{"compound": "antifluorite SnMg2", "system": "at 3 GPa", "method": "DFT-r2SCAN", "mean atomic volume [Å3/atom]": 24, "experimental value": "SnMg2 (Fm-3m) at ambient pressure: volume 25.80 Å³/atom (diffraction)"}
{"compound": "Ni7Co2Fe3", "space_group": "Pmm2", "system": "+2.4% biaxial strain in the (001) plane", "method": "EAM (force field)", "mean atomic volume [Å3/atom]": 11}
{"compound": "Ti2Si3C5", "space_group": "R3m", "method": "DFT-PBEsol", "mean atomic volume [Å3/atom]": 11}
{"compound": "FeCl2", "space_group": "R-3m", "system": "+0.75% biaxial strain in the (0001) plane", "method": "rev-vdW-DF2", "mean atomic volume [Å3/atom]": 21, "experimental value": "unstrained FeCl2 (R-3m): volume 21.91 Å³/atom (diffraction)"}
{"compound": "LaPd2Si2", "space_group": "I4/mmm", "method": "DFT (LDA)", "mean atomic volume [Å3/atom]": 17}
{"compound": "ZrHf2TiO8", "space_group": "C222", "method": "MACE-MPA-0 (machine-learned potential)", "mean atomic volume [Å3/atom]": 14}
{"compound": "ordered Zr0.75Ti0.25Se2", "space_group": "Amm2", "method": "DFT-r2SCAN", "mean atomic volume [Å3/atom]": 28}
{"compound": "Al3PAsSb", "space_group": "P3m1", "system": "-3% biaxial strain in the (0001) plane", "method": "DFT-r2SCAN", "mean atomic volume [Å3/atom]": 23}
{"compound": "GaCsS2-mC16", "system": "+1% uniaxial strain along [010]", "method": "DFT-PBE", "mean atomic volume [Å3/atom]": 33, "experimental value": "unstrained GaCsS2 (C2/c): volume 30.83 Å³/atom (diffraction)"}
{"compound": "ordered Ti0.25Zr0.75O2", "space_group": "Amm2", "method": "MACE-MPA-0 (machine-learned potential)", "mean atomic volume [Å3/atom]": 11}
{"compound": "ilmenite-type MnGeO3", "space_group": "R-3", "system": "+0.8% biaxial strain in the (0001) plane", "method": "rigid-ion Morse (force field)", "mean atomic volume [Å3/atom]": 11, "experimental value": "unstrained MnGeO3 (Pbca): volume 12.20 Å³/atom (diffraction)"}
{"compound": "ordered Zr0.5Ti0.5Si2", "space_group": "F222", "method": "DFT-PBEsol", "mean atomic volume [Å3/atom]": 15}
{"compound": "ZnPb2F6", "space_group": "I4/mmm", "method": "DFT-PBE", "mean atomic volume [Å3/atom]": 15}
{"compound": "TiSi3O8", "space_group": "C2", "method": "SevenNet-l3i5 (machine-learned potential)", "mean atomic volume [Å3/atom]": 18}
{"compound": "rhombohedral Sb", "space_group": "R-3m", "method": "SevenNet-l3i5 (machine-learned potential)", "mean atomic volume [Å3/atom]": 32, "experimental value": "volume 30.14 Å³/atom (diffraction)"}
{"compound": "ScInO3", "space_group": "C2/m", "system": "+2% biaxial strain in the (010) plane", "method": "DFT-PBE", "mean atomic volume [Å3/atom]": 13}
{"compound": "Mg6SnZnSe8", "space_group": "C2/m", "method": "DFT-PBE", "mean atomic volume [Å3/atom]": 22}
{"compound": "Ga2YN3", "space_group": "P3m1", "method": "MACE-MPA-0+D3(BJ) (machine-learned potential)", "mean atomic volume [Å3/atom]": 14}
{"compound": "Ge2SiN4", "space_group": "Imma", "method": "MACE-MPA-0 (machine-learned potential)", "mean atomic volume [Å3/atom]": 10}
{"compound": "MgSrSe2", "space_group": "R-3m", "system": "+0.75% biaxial strain in the (0001) plane", "method": "PET-OMat-S+D3(BJ) (machine-learned potential)", "mean atomic volume [Å3/atom]": 25}
{"compound": "AlGe2TaO6", "space_group": "Fm-3m", "method": "MACE-MPA-0 (machine-learned potential)", "mean atomic volume [Å3/atom]": 12}
{"compound": "Al6Cu2Ru", "space_group": "I4/mmm", "system": "at 3 GPa", "method": "DFT (LDA)", "mean atomic volume [Å3/atom]": 15}
{"compound": "β-Sn3N4", "system": "-2% biaxial strain in the (0001) plane", "method": "PET-OMAD-S+D3(BJ) (machine-learned potential)", "mean atomic volume [Å3/atom]": 16}
{"compound": "Zn4Cd2S3Te3", "space_group": "Cm", "method": "MACE-MPA-0 (machine-learned potential)", "mean atomic volume [Å3/atom]": 27}
{"compound": "CdCaBr4", "space_group": "P2/m", "method": "r2SCAN+D4", "mean atomic volume [Å3/atom]": 31}
{"compound": "CdZnO2", "space_group": "P3m1", "method": "vdW-DF-cx", "mean atomic volume [Å3/atom]": 14}
{"compound": "Pb2HfSnO6", "space_group": "P4/m", "method": "DFT-PBEsol", "mean atomic volume [Å3/atom]": 14}
{"compound": "ScCo3B2", "space_group": "P6/mmm", "system": "+1.5% biaxial strain in the (11-20) plane", "method": "PET-MAD-S 1.6 (machine-learned potential)", "mean atomic volume [Å3/atom]": 10, "experimental value": "unstrained ScCo3B2 (P6/mmm): volume 10.27 Å³/atom (diffraction)"}
{"compound": "alpha-MnS", "space_group": "Fm-3m", "system": "at 3 GPa", "method": "DFT-PBE", "remark": "not the ground state", "mean atomic volume [Å3/atom]": 16, "experimental value": "MnS (Fm-3m) at ambient pressure: volume 17.82 Å³/atom (diffraction)"}
{"compound": "LiSbCrO4", "space_group": "P4322", "method": "PBE+U", "mean atomic volume [Å3/atom]": 12}
{"compound": "ordered Hg0.5Zn0.5S", "space_group": "P63mc", "method": "Stillinger-Weber (force field)", "mean atomic volume [Å3/atom]": 22}
{"compound": "ordered Ba0.5Sr0.5ZrO3", "space_group": "Fm-3m", "system": "at 4 GPa", "method": "rigid-ion Morse (force field)", "mean atomic volume [Å3/atom]": 14}